DFT results

PBEsol predicts that the neutral argon interstitial (Arᵢ) in AuRu₂Y₅ in Fmmm, #69 (32 atoms/cell) has a density of states within about 0.4 eV of the Fermi level of 0.764 states/eV per atom.
HISS gives Rh2In5 in C2/m a density of states within about 0.4 eV of the Fermi level of 0.240 states/eV per atom.
BLYP gives Se substituting for Br (site 3 of 5) in Li4CuBr5 in R3m (1 in 15) (remark: doubtful: it includes the strain energy of another functional's geometry) a substitution energy of 0.90 eV.
PBEsol predicts that a thin film exposing the (110) face of YSi₂ (ca. 8 Å thick) has a work function of 3.86 eV.
r2SCAN gives the Pt₆ScMg₈ (101̄1) surface in R3̄, #148 (slab thickness = 12.3 Å) a surface energy of 1.28 J/m2.
LDA gives an iron atom occupying a platinum lattice site (FePt) (next to 1 S, 1 Se and 4 Te) in Pt₄SSe₄Te₃ in P1, #1 (1-in-8 replacement) a density of states within about 0.4 eV of the Fermi level of 0.410 states/eV per atom, a spin polarisation near the Fermi level of -17.19 %, a net spin moment of the cell of 1.234 μB and a largest spin moment on one atom of 1.347 μB.
PBEsol+DMFT predicts that neutral antisite niobium on the titanium sublattice (Nb(Ti)) in SnVNbTi in F4̄3m, #216 (32 atoms/cell) has a largest lasting moment of a d shell in the paramagnet of 0.507 μB and a largest instantaneous moment of a d shell of 2.043 μB.
SevenNet-l3i5 (machine-learned potential) gives AlRbO₂ in I4̄2d, #122 a volume of 16.0 Å³/atom. In the lab, AlRbO2 (Fd-3m) shows a volume of 15.47 Å³/atom (diffraction).